formula & symmetry & system & method & remark & result \\
\hline
O4 Tc1 Ti1 & No. 109 & - & HSE06 hybrid DFT & - & calculated energy band gap 1.75 eV \\
FeAl2Br8 & C2/m & - & r2SCAN+U+rVV10 & - & density 3.75 g/cc; decomposition energy ΔE_d (compound minus competing phases) 4 meV per atom \\
tulameenite (FePt2Cu) & - & - & r2SCAN meta-GGA & the crystal is unstable & energy released in the reaction with solid sulfur 0.80 eV per S atom \\
beta-K2SO4-type dibarium silicate & - & pH: 7 & a Pourbaix diagram (r2SCAN, with tabulated energies of ions and oxides) & - & aqueous decomposition free energy ΔG_pbx at 1.23 V and pH 7 0.31 eV/atom; mole fraction of constituent elements other than O and H leached or evolved as gas at 1.23 V, pH 7 100 %; volume of oxygen-bearing solid decomposition products relative to the original volume at 1.23 V and pH 7 0.0 \\
O6 Ru1 W1 & No. 83 & - & r2SCAN+rVV10 & - & density 6.28 g/cc; decomposition energy ΔE_d (compound minus competing phases) 129 meV per atom; cohesive energy (E_coh) 5.53 eV/atom; Fermi-level density of states 0.39 per eV per atom \\
As4 Fe3 Zn3 & No. 12 & - & r2SCAN+rVV10 & - & calculated energy band gap 0.00 eV \\
MnScThO5 & C2/m & - & r2SCAN+U & - & magnetization M 0.00 μ_B/atom \\
Al1 O3 Sb1 & No. 148 & - & r2SCAN+rVV10 & - & volume 13.9 Å3/atom \\
La6 N1 V1 & No. 11 & - & r2SCAN meta-GGA & - & maximum local magnetic moment 0.17 Bohr magnetons; magnetization 0.00 T; magnitude of the spin polarization at the Fermi level 1 %; energy gain of the FM state over the most stable alternative spin configuration 6 meV per magnetic atom \\
Bi2 O6 Pt1 & No. 150 & - & r2SCAN+rVV10 & - & ΔE_f -0.95 eV/atom \\
NiCrO3 & R-3 & (10-11) surface & r2SCAN meta-GGA & - & specific surface energy 1.28 J/m2 \\
beta-niobium oxide phosphate & No. 62 & - & r2SCAN meta-GGA & - & ΔE_f -2.69 eV/atom \\
CsKAg4Te2Se & C2/m & - & HSE06 hybrid DFT & - & calculated energy band gap 0.78 eV \\
N1 Ni1 Ti5 & No. 123 & - & r2SCAN meta-GGA & - & volume 14.8 Å3/atom \\
Bi1 Ge1 Se4 & No. 18 & - & r2SCAN+rVV10 & - & calculated energy band gap 1.20 eV \\
Mn1 O2 Sr1 & No. 59 & - & r2SCAN meta-GGA & - & maximum local magnetic moment 3.93 Bohr magnetons; magnetization 0.00 T; energy gain of the FM state over the most stable alternative spin configuration -106 meV per magnetic atom \\